Calculations on a 2D slab of In₄Se₃S with GGA-PBE yield a computed band gap of 1.57 eV. Calculations on In₈As₅Sb₃ [Pmm2] (Pmm2 site ordering, fraction of unlike pairs = 54%) with PET-OMat-S (machine-learned potential) yield a Hill-averaged shear modulus GH of 21.40 GPa, an isotropic Young's modulus in the Voigt–Reuss–Hill (VRH) scheme of 55.07 GPa, an energy per atom referenced to the Pm atomic arrangement of -1.763 meV atom⁻¹, a Poisson's ratio (Hill) of 0.286, a Vickers hardness HV from an empirical formula of 3.232 GPa and a longitudinal sound speed in the polycrystalline material of 3.656 km/s. With PET-OMat-S (machine-learned potential), we obtain for PtNiSi4 [R-3m] a minimum optical phonon frequency ω_min at the Γ point (imaginary modes negative) of 55.04 cm⁻¹. Calculations on LiNbO3-type magnesium metasilicate with r²SCAN yield a heat of formation of -2.85 eV/atom. Experimentally, MgSiO3 (orthoenstatite, Pbca) has a formation enthalpy of -1546.3 kJ/mol, or -3.2052 eV/atom (298 K, calorimetry). Calculations on molybdenum(IV) oxide [Fd3̄m] (with the lattice vectors of MnO₂) with GGA-PBEsol yield an electronic density of states near the Fermi level (within about 0.4 eV) of 0.556 states/eV per atom, a Hill-averaged shear modulus GH of 38.65 GPa, an isotropic Young's modulus in the Voigt–Reuss–Hill (VRH) scheme of 106.1 GPa, an elastic tensor component C11 of 195.5 GPa, an elastic tensor component C12 of 110.0 GPa and an elastic tensor component C44 of 36.14 GPa. With WC, we obtain for Au9InSn2 [P2] (+3.6% biaxial strain in the (001) plane) a computed band gap of 0.00 eV. With GGA-PBE, we obtain for YFO [R3̄] a net spin moment of 0.00 μ_B/atom. Calculations on Mg₃CdF₈ [Amm2] with GGA-PBEsol yield a computed band gap of 4.78 eV. With revPBE, we obtain for Sc₂PCl₃ [P4/mmm] (-1.5% uniaxial deformation along [110]) a mean atomic volume of 23.4 Å³ per atom. Calculations on Mo₂SeTe₃ [P3m1] with DFT-LDA (remark: doubtful: it includes the strain energy of another functional's geometry) yield a heat of formation of -0.32 eV/atom. Calculations on InAl₂AsP₂ [Cm] with GGA-PBE yield a heat of formation of -0.46 eV/atom. Calculations on Ba2AuInCl8 [P4mm] (at 0.5 GPa) with PBE+D3(BJ) yield a mean atomic volume of 28.3 Å³ per atom. With GGA-PBE, we obtain for Ca₃AsSb [Pmm2] a K0 of 28 GPa. With GGA-PBE, we obtain for Fe₄Co₃Ni [I4/mmm] (-1.2% isotropic strain within the (100) plane) a mean atomic volume of 11.4 Å³ per atom. Calculations on HfV₂TaN₄ [P3m1] (with the lattice vectors of HfTi₂TaN₄) with LDA (VWN) yield an electronic density of states near the Fermi level (within about 0.4 eV) of 0.495 states/eV per atom. With GGA-PBE, we obtain for SrAl2Si2 [P-3m1] (at 1.5 GPa) a computed band gap of 0.00 eV. Calculations on RuCuAl₄ [P4/mmm] with MACE-MPA-0 (machine-learned potential) (remark: without LO-TO splitting) yield an ω_max(Γ) of 368 cm⁻¹. With r²SCAN, we obtain for TiSiO4 [P63mc] a heat of formation of -3.09 eV/atom. With DFT-LDA, we obtain for CuNbO₃ [R3̄c] (-2.4% uniaxial deformation along [11̄00]) an average electron effective mass of 0.47 m_0. Calculations on AlB₃N₄ [Pmm2] with rev-vdW-DF2 yield a heat of formation of -0.93 eV/atom. With PBE+D3(BJ), we obtain for Re₂WTiTe₈ [Pm] an electronic density of states near the Fermi level (within about 0.4 eV) of 0.447 states/eV per atom. With PET-OMAD-S (machine-learned potential), we obtain for SiC [P63/mmc] a mean atomic volume of 8.3 Å³ per atom. Experimentally, SiC (R3m) has a volume of 10.35 Å³/atom (diffraction). Calculations on Cd₂Zn₂S₃Se [P3m1] with PET-OMat-S (machine-learned potential) yield a K0 of 55 GPa. Calculations on aluminum trihydride [R3̄c] (at 3 GPa) with r²SCAN yield a mean atomic volume of 7.7 Å³ per atom. When AlH3 (Pnnm) at ambient pressure is measured, the volume is 9.52 Å³/atom (293 K, diffraction).